Simulation summary

LiCo2Ge4 (R-3m); the RPA on formation and cohesion (on PBEsol's orbitals); RPA cohesive energy 3.65 eV/atom
cubic strontium zirconium oxide; the RPA on formation and cohesion (on PBEsol's orbitals); RPA cohesive energy 6.42 eV/atom
monoclinic Berthollet's salt; the RPA on formation and cohesion (on PBEsol's orbitals); RPA cohesive energy 2.53 eV/atom; RPA formation energy -0.71 eV/atom; vs lab value: formation enthalpy = -397.7 kJ/mol (298.15 K, National Bureau of Standards evaluation of thermochemical measurements)
BaRu2Si2 (I4/mmm); the RPA on formation and cohesion (on PBEsol's orbitals); RPA cohesive energy 5.26 eV/atom; RPA formation energy -0.57 eV/atom
YPdAs (#189); the RPA on formation and cohesion (on PBEsol's orbitals); RPA cohesive energy 4.75 eV/atom
SrRh6As4 (#139); the RPA on formation and cohesion (on PBEsol's orbitals); RPA cohesive energy 4.73 eV/atom
ZrTiB4 (Immm); the RPA on formation and cohesion (on PBEsol's orbitals); RPA cohesive energy 6.41 eV/atom
CsLi(NH2)2 (P6222); the RPA on formation and cohesion (on PBE's orbitals); RPA cohesive energy 3.09 eV/atom; RPA formation energy -0.45 eV/atom
CaBe2AsP (#156); the RPA on formation and cohesion (on PBEsol's orbitals); RPA cohesive energy 3.60 eV/atom
Na2AuBi (#63); the RPA on formation and cohesion (on PBEsol's orbitals); RPA cohesive energy 2.35 eV/atom; RPA formation energy -0.41 eV/atom
MgCuAl2 (#63); the RPA on formation and cohesion (on PBEsol's orbitals); RPA cohesive energy 2.95 eV/atom; RPA formation energy -0.19 eV/atom; vs lab value: formation enthalpy = -63.3 kJ/mol, or -0.164 eV per atom
MoCoB (#62); the RPA on formation and cohesion (on PBEsol's orbitals); RPA cohesive energy 5.82 eV/atom
CaRh6As4 (#187); the RPA on formation and cohesion (on PBEsol's orbitals); RPA cohesive energy 4.79 eV/atom
BaTi2O5 (C2); the RPA on formation and cohesion (on PBEsol's orbitals); RPA cohesive energy 6.09 eV/atom
ScCoC2 (#129); the RPA on formation and cohesion (on PBEsol's orbitals); RPA cohesive energy 5.81 eV/atom
Li2Au2Si (#12); the RPA on formation and cohesion (on PBEsol's orbitals); RPA cohesive energy 3.12 eV/atom; RPA formation energy -0.38 eV/atom